Calculated properties

## Mg2Si in Fm-3m
r2SCAN meta-GGA results
G$_H$: 51.14 GPa
modulus of elasticity (Hill average): 118.7 GPa
single-crystal elastic constant C11: 128.2 GPa
single-crystal elastic constant C12: 23.20 GPa
single-crystal elastic constant C44: 50.26 GPa
experiment: shear modulus 47.6 GPa (Voigt average from measured stiffnesses), Young's modulus 110 GPa (resonant ultrasound), C11 121 GPa, C12 22 GPa (300 K), C44 46.4 GPa (300 K)

## Al$_4$TeSe$_2$S in R3m
DFT-LDA results
CBM effective mass: 0.38 m0

## Ni-Al compound Ni$_5$Al$_3$ in Cmmm, (001) biaxial strain, ε = -1%
DFT-LDA results
strain energy per atom: 2.314 meV atom⁻¹
mean biaxial stress (tension positive): -3.320 GPa

## ScAlO3 in C2/m, -0.8% biaxial strain in the (001) plane
GGA-PBEsol results
lattice parameter a: 12.49 Å
lattice parameter b: 3.091 Å
lattice parameter c: 5.867 Å
ρ$_{calc}$: 3.590 g/cm³
mean nearest-neighbor separation: 1.826 Å
min. Sc–1NN distance: 2.029 Å
experiment: unstrained ScAlO3 (perovskite, Pnma): density 4.28 g/cm³

## hexagonal dicobalt germanide in P6$_3$/mmc, at 4.5 GPa
r2SCAN meta-GGA results
density of states within about 0.2 eV of the Fermi energy: 0.872 states/eV per atom

## hexagonal lanthanum oxide in P$\bar{3}$m1
PBE+D3(BJ) results
calculated energy band gap: 3.89 eV
experiment: band gap 6.0 eV (indirect, approximate)

## HfZrI$_4$Cl$_4$ in P2
SevenNet-l3i5+D3(BJ) (machine-learned potential) results
G$_H$: 4.74 GPa
modulus of elasticity (Hill average): 12.27 GPa

## rock-salt lanthanum antimonide in Fm$\bar{3}$m, (001) biaxial strain, ε = -1%
rSCAN results
calculated energy band gap: 0.00 eV
experiment: unstrained LaSb (NaCl type, Fm-3m): band gap 0 eV (a metal, no gap)

## PbHfO3 in I4/m, +2% biaxial strain in the (001) plane
GGA-PBEsol results
CBM effective mass: 0.40 m0

## BaNi$_2$GeSi in I4mm
DFT-LDA results
average volume per atom: 18.3 Å³/atom

## magnesium zinc sulfide (Mg$_3$Zn$_5$S$_8$) in Pm, (100)-plane biaxial strain: +2%, cell clamped out of plane
DFT-LDA results
calculated energy band gap: 2.13 eV

## hcp Ru in P63/mmc, +2.25% biaxial strain in the (0001) plane
optB86b-vdW results
density of states within about 0.2 eV of the Fermi energy: 0.816 states/eV per atom
average v$_F$: 6.602 10⁵ m/s
strain energy per atom: 26.32 meV atom⁻¹
mean biaxial stress (tension positive): 13.31 GPa

## potassium lead tin bromide (K$_2$PbSnBr$_6$) in P4/mmm, at 1 GPa
B3LYP results
calculated energy band gap: 1.64 eV

## tin magnesium oxide (SnMgO$_2$), two-dimensional structure, ε = +3% along the shortest lattice translation, zero transverse strain
PBE+D3 results
remark: doubtful
ionization energy: 3.67 eV

## calcium strontium titanium oxide (CaSrTi$_2$O$_6$) in Amm2
r2SCAN meta-GGA results
average volume per atom: 11.8 Å³/atom

## magnesium cadmium zinc oxide (Mg$_3$CdZn$_2$O$_6$) in Cm, -1.5% uniaxial strain parallel to [010]
GGA-PBEsol results
average volume per atom: 12.5 Å³/atom

## NiW in P4/mmm
DFT-LDA results
min. optical phonon freq. at Γ (imag. as negative): 176.1 1/cm

## Cu2InAlO4 in P-3m1
RPBE results
G$_H$: 40.96 GPa
modulus of elasticity (Hill average): 111.0 GPa
single-crystal elastic constant C11: 177.8 GPa
single-crystal elastic constant C12: 73.49 GPa
single-crystal elastic constant C13: 83.02 GPa

## hafnium platinum selenide (HfPt$_2$Se$_6$) in P$\bar{3}$m1, uniaxial [1$\bar{1}$00] strain of +1%, laterally clamped
vdW-DF results
density of states within about 0.2 eV of the Fermi energy: 0.112 states/eV per atom

## Zn$_8$S$_5$Se$_3$ in P3m1, (0001) biaxial strain, ε = -1%
Stillinger-Weber (force field) results
average volume per atom: 20.7 Å³/atom

## KCuTeN$_2$ in P$\bar{4}$m2
PET-OMat-S (machine-learned potential) results
average volume per atom: 19.9 Å³/atom

## niobium tin sulfide (NbSn$_3$S$_8$) in P$\bar{6}$m2, same cell size and shape as NbSn$_3$Se$_8$
PBE+D3(BJ) results
calculated energy band gap: 0.00 eV

## gallium aluminum arsenide (GaAlAs$_2$) in P3m1, (0001) biaxial strain, ε = +3%
PET-OMat-S (machine-learned potential) results
average volume per atom: 24.8 Å³/atom

## Ga4SbAs3 in P-43m, -1.5% uniaxial strain along [110]
GFN1-xTB (tight binding) results
average volume per atom: 25.2 Å³/atom